DFT results

Th4GeSb3 (P2/c, No. 13); r²SCAN; theoretical band gap 0.00 eV
NdAsO4 (I41/a, No. 88); HSE06 (remark: 4f levels left out); theoretical band gap 6.23 eV
monoclinic As2Se3 (P21/c); HSE06; theoretical band gap 2.00 eV [experiment: optical gap 2.0 eV (monoclinic, single crystal, 10 K, direct-transition fit to absorption edge)]
chalcopyrite AgGaS2 (I-42d, No. 122); HSE06+D3; theoretical band gap 2.36 eV [experiment: band gap 2.7 eV (300 K, thermal gap)]
Zn2WO4 (C2/c, No. 15); PBE0; theoretical band gap 2.75 eV
β-MgAgSb; HSE06; theoretical band gap 0.00 eV [experiment: MgAgSb (I-4c2): band gap 0.16 eV (estimate from experiment)]
Ag2CdSiSe2S2 (Pc); HSE06; theoretical band gap 2.12 eV
Tc4Fe3Ga2 (P-1); r²SCAN; theoretical band gap 0.00 eV
La3NdGa4O12 (Pm); HSE06 (remark: 4f levels left out); theoretical band gap 5.47 eV
InGeSe3 (R-3); HSE06+D3; theoretical band gap 1.44 eV
CaAsP2 (P-1, No. 2); HSE06; theoretical band gap 0.44 eV
AgAsO3 (C2/c, No. 15); an optimally tuned hybrid with spin-orbit coupling; theoretical band gap 3.98 eV
Na2Sn(SeO4)2 (R-3m, No. 166); DD-r2SCANH with spin-orbit coupling; theoretical band gap 5.36 eV
Ca6Sn2O (Fm-3m, No. 225); QSGW; theoretical band gap 0.90 eV
CaBi3O6 (C2/c, No. 15); r2SCAN+rVV10; theoretical band gap 1.38 eV
rock-salt MgS (Fm-3m); r2SCAN+rVV10; theoretical band gap 3.45 eV